- BiNaS$_2$ (R$\bar{3}$m), biaxially strained by +0.8% in the (0001) plane: r2SCAN+D3(BJ) computed direct band gap 1.844 eV; vs observed: BiNaS2 (alloy, Fm-3m): band gap 1.4 eV (nanostructure, optical absorption)
- NbP (F-43m): PBE average volume per atom 21.7 Å³ per atom
- GeNiPdSi (Pm), biaxially strained by +1.5% in the (001) plane: PBEsol average DOS within approximately ±0.2 eV of the Fermi level 0.253 states/eV per atom, total energy per atom referenced to zero strain 4.287 meV per atom, mean in-plane stress σ$_∥$ (positive = tensile) 3.413 GPa
- ClFRb$_2$ (Pma2), -1.5% [100] uniaxial strain, lateral dimensions fixed: PBE electron effective mass m* 0.49 m₀